monoclinic La2Ti2O7
functional: HSE06+D3
cell volume per atom: 12.3 Å^3/atom
observed: volume 12.65 Å³/atom (diffraction)

zinc blende AlSb
functional: r2SCAN
stiffness matrix element C33: 86.1 GPa
stiffness matrix element C44: 41.4 GPa
stiffness matrix element C66: 41.4 GPa
observed: C44 41.55 GPa (sphalerite, 300 K, ultrasonic wave propagation)

euclase (BeAlSiO4(OH))
functional: LAK
cell volume per atom: 8.7 Å^3/atom
observed: volume 8.67 Å³/atom (diffraction)

B1 LaSb
functional: PBE+D3
cell volume per atom: 33.8 Å^3/atom
observed: volume 34.17 Å³/atom (diffraction)

grossular (Ca3Al2Si3O12)
functional: HSE06
stiffness matrix element C33: 318 GPa
stiffness matrix element C44: 103 GPa
stiffness matrix element C66: 103 GPa
observed: C44 104.6 GPa (grossular, garnet, single crystal, 298 K, 99 mol% grossular)

Bi12SiO20 [I23], at the r2SCAN geometry
functional: QSGW
calculated energy gap: 4.81 eV
observed: band gap 3.25 eV (300 K, photocurrent excitation)

Ti2SnC MAX phase [P63/mmc]
functional: HSE06+D3
a-axis lattice constant: 3.091 Å
length of lattice vector c: 13.542 Å
observed: a = 3.163, c = 13.675 Å

3R-LaCuO2
functional: PBE
highest phonon frequency as q → 0 including the nonanalytic term: 666 cm^-1

B2 RuAl [Pm-3m]
functional: PBEsol
E_f: -0.63 eV/atom
observed: formation enthalpy -124 kJ/mol (give or take 0.017, by direct synthesis calorimetry)

Ba6BiB3S12 [P21/c]
functional: r2SCAN
a-axis lattice constant: 12.995 Å
lattice parameter b: 21.236 Å
length of lattice vector c: 8.482 Å
beta: 101.84 °

AuCu3-type YPt3
functional: PET-OMATPES (a learned potential that was trained on r2SCAN), at its own relaxed structure and not DFT's
cell volume per atom: 17.2 Å^3/atom
observed: volume 16.84 Å³/atom (diffraction)

monoclinic CrS
functional: PET-OMATPES (a learned potential that was trained on r2SCAN), at its own relaxed structure and not DFT's
remark: in space group P6_3/mmc
E_f: -0.95 eV/atom
observed: formation enthalpy -155.65 kJ/mol (monoclinic, 298 K)

zincochromite (ZnCr2O4)
functional: RPBE
ε_s: 11.7

mullite-type Bi2Fe4O9
functional: BLYP
a-axis lattice constant: 8.180 Å
lattice parameter b: 8.692 Å
length of lattice vector c: 6.144 Å
observed: a = 7.976, b = 8.444, c = 6.006 Å (orthorhombic Pbam, 300 K, neutron powder diffraction, on the paper's own axes)

tetragonal Fe2B [I4/mcm]
functional: r2SCANh
E_f: -0.18 eV/atom
observed: formation enthalpy -66.89 kJ/mol, or -0.2311 eV/atom (powder, 298 K)

Rh2TiSn intermetallic [I4/mmm]
functional: vdW-DF-cx
a-axis lattice constant: 4.094 Å
length of lattice vector c: 7.315 Å

zinc-blende GaP [F-43m]
functional: r2SCAN
E_f: -0.53 eV/atom
observed: formation enthalpy -102 kJ/mol, or -0.529 eV/atom (cubic)

spinel Sn3N4, at the r2SCAN geometry
functional: QSGW with the vertex
calculated smallest direct band-gap energy E_g,dir: 1.92 eV
observed: band gap 1.55 eV (γ, spinel)

YCu2 intermetallic [Imma]
functional: LDA
compression modulus: 103 GPa

RbBi2 intermetallic [Fd-3m]
functional: PBE+D3
E_f: -0.32 eV/atom

Cu3SbSe3 [Pnma]
functional: PBE0
calculated smallest direct band-gap energy E_g,dir: 2.39 eV

rock salt LiBr, at the r2SCAN geometry
functional: r2SCAN with independent particles and G0W0's gap, at long wavelengths
refractive index n: 1.73
n_max − n_min: 0.000
observed: refractive index 1.784 (at 589.3 nm)

Na3Sn2ClF6 [R-3c]
functional: LDA
E_f: -2.53 eV/atom

InSb2Se4Br [C2/m]
functional: AM05
E_f: -0.41 eV/atom